Ga6Ni2Co in P-3m1, neutral He at an interstitial site, 36-atom cell, from the pure elements / PET-OMat-S (machine-learned potential) (remark: doubtful: the cell's symmetry or starting geometry may have kept it from a lower structure) / defect formation enthalpy ΔH_f 18.26 eV
Ir2DySi2 in I4/mmm / DFT (PBEsol) / a 4.041 angstrom / c 9.895 angstrom / calculated density 12.40 g/cm^3 / mean distance to the closest neighbouring atom 2.530 angstrom / minimum nearest-neighbour distance 2.387 angstrom; vs measured: a = 4.029, c = 9.856 Å
Ga2ZnCu9 in P4/mmm, neutral Zn antisite on the Cu site (site 3 of 4), 48-atom cell, from the pure elements / GAM (remark: doubtful: it includes the strain energy of another functional's geometry) / defect formation enthalpy ΔH_f 0.24 eV
Y2Ca3SrO6 in Cm / r2SCAN meta-GGA / cell volume per atom 14.2 Å³ per atom
WYO4 (010) in Cmmm, 13.8 Å film / HSE06 hybrid DFT (remark: doubtful: it includes the strain energy of another functional's geometry) / surface energy σ 0.60 J m⁻²
Co2Sr2O5 in Cm, substitutional Mn impurity at the Co site (site 1 of 2), 1 in 8 / vdW-DF2 / electronic density of states near the Fermi level (within about 0.4 eV) 0.512 states/eV per atom / near-E_F spin polarization -44.68 % / total spin moment per cell 16.76 μ_B / maximum local spin moment 2.742 μ_B
GaIr2Sr2Ge in P4mm / r2SCAN meta-GGA / electronic density of states near the Fermi level (within about 0.4 eV) 0.452 states/eV per atom
beta-MoB2, substitutional Na impurity at the Mo site, 1 in 8 / TM / electronic density of states near the Fermi level (within about 0.4 eV) 0.257 states/eV per atom
Ga2Al3PAs4 in Imm2 / DFT (PBEsol) (remark: doubtful: it relaxed to a cell whose proportions differ from the given one's by over 8%) / orientationally averaged effective hole mass (harmonic average) 0.203 m_0
MoWSTe3 in Pm / HSE06+D3 / cell volume per atom 23.5 Å³ per atom
NaIO3 (100) in Pnma, 6.4 Å film / r²SCAN+rVV10 / VBM depth below vacuum 7.33 eV
SrFeSn3 in Fmm2 / DFT (PBEsol) / magnetic moment per atom 0.24 Bohr magnetons per atom
Al4N2PSb in Amm2 / HSE06 hybrid DFT / calculated band gap E_g 0.00 eV
Si5CGe4 in Cm / PET-MAD-S 1.6 (machine-learned potential) / Debye temperature Θ_D from the average sound velocity 490.3 K
Au4Si, (110) thin film, about 8 Å thick / optB88-vdW (remark: doubtful) / electronic density of states near the Fermi level (within about 0.2 eV) 0.203 states/eV per atom
ThSi2-type YSi2 / SCAN+rVV10 / electronic density of states near the Fermi level (within about 0.4 eV) 0.417 states/eV per atom
CrCoS2Br2 in P2_1/m, freestanding sheet, 2 layers / rev-vdW-DF2 / EA 5.80 eV
TlCsF2 (001) in C2/m, 16.2 Å film / HSE06 hybrid DFT / mean distance to the closest neighbouring atom 2.554 angstrom / slab thickness between the outermost nuclei 14.98 angstrom / minimum nearest-neighbour distance 2.367 angstrom
Zn4Pt4La3 in C2/m, substitutional Ni impurity at the Zn site, 1 in 12 / r2SCAN meta-GGA / electronic density of states near the Fermi level (within about 0.4 eV) 0.504 states/eV per atom
Bi2Ge2O7 in C2/m, (110) surface, 5.7 Å film / HSE12 / VBM depth below vacuum 7.55 eV
SnV4C2Se in P-6m2 / HSE06 hybrid DFT / calculated band gap E_g 0.00 eV
delafossite InAgO2, substitutional Zr impurity at the In site, 1 in 7 / r2SCAN meta-GGA / ΔE_sub -4.31 eV
PH4Br in P4/nmm, freestanding sheet, 2 layers / PBEsol+D3(BJ) / VBM depth below vacuum 6.49 eV
RuTa2 (001) in I4/mmm, 14.5 Å film / HSE06 hybrid DFT / electronic density of states near the Fermi level (within about 0.2 eV) 0.918 states/eV per atom